DFT results

formula & symmetry & system & method & remark & result & expt. \\
\hline
hexagonal Sc5Ge3 & P63/mcm & - & PBEsol & - & D(E) averaged from about 0.4 eV below to about 0.4 eV above EF 0.670 states/eV per atom & - \\
hexagonal Pd3In & P63/mmc & - & HSE06 & doubtful: it includes the strain energy of another functional's geometry & formation energy per atom -0.62 eV per atom & Pd3In (I4/mmm): formation enthalpy = -212.6 kJ/mol (powder, 320 K, liquid-tin solution calorimetry) \\
V6W5Mo & Immm & (001) surface, 12.9 Å film & PBEsol+DMFT & - & largest long-lived d-shell local moment in the paramagnetic state 0.282 μB; maximum equal-time d-shell moment 1.881 μB; quasiparticle mass enhancement 1.159 & - \\
monoclinic SnPbSi4Ge6 & C2 & - & PET-OMat-S (machine-learned potential) & - & V/N 24.6 Å3/atom & - \\
monoclinic HfVS2Se2 & Cm & - & optPBE-vdW & - & total magnetic moment per atom 0.18 Bohr magnetons per atom & - \\
FeGe2 & - & (100) film, about 9 Å thick, with Pb for the outermost Ge & PBEsol+DMFT & - & largest long-lived d-shell local moment in the paramagnetic state 1.074 μB; maximum equal-time d-shell moment 1.975 μB; quasiparticle mass enhancement 2.386 & - \\
rhombohedral SnZrBr6(11-20) surface & R-3 & thickness t = 13.6 Å & r2SCAN+D3(BJ)-ATM & doubtful: the cells may differ in a second way, such as a distortion that only some of them made, so their differences needn't come from the stated change & γ_surf 0.19 J/m² & - \\
orthorhombic TaNbGe & Pnma & Si_Ge center, substituted fraction x = 1/8 & HSE06 & - & D(E) averaged from about 0.4 eV below to about 0.4 eV above EF 0.294 states/eV per atom & - \\
monoclinic Co2PtNi2 & C2/m & - & PET-OMat-S (machine-learned potential) & - & formation energy per atom -0.05 eV per atom & - \\
HfTiSnS6 & Cm & - & TASK & - & calculated band gap Eg 1.10 eV & - \\
monoclinic VB2F8 & C2/m & O_F center (site 3 of 3), 3.12% O doping & r2SCAN+D3(BJ) & - & lattice parameter a 9.427 Å; b-axis length 5.960 Å; lattice parameter c 4.736 Å; mean nearest-neighbor distance dNN of the dopant site 1.423 Å; volumetric strain based on volume per atom 0.075 % & - \\
rhombohedral Sr2Ir3Rh & R-3m & V_Ir× center, 24-atom cell, μi = μi(pure element) & PBEsol & - & formation energy E_f 1.32 eV & - \\
Ca8BiAs3O2 & Amm2 & - & PBEsol & - & V/N 23.2 Å3/atom & - \\
TiSnS2Se2 & P-3m1 & neutral Se vacancy, 54-atom cell & rVV10 & doubtful: the moment doesn't fit the electron count, so bands are partly filled on this k-mesh & calculated energy gap between occupied and unoccupied states 0.000 eV & - \\
Mg3S2Se & Immm & (100) surface, 5.6 Å film & r²SCAN & - & EA 3.75 eV & - \\
SmOF & Pnma & (010) surface, 3.7 Å film & PBEsol & - & total magnetic moment per atom 1.67 Bohr magnetons per atom & - \\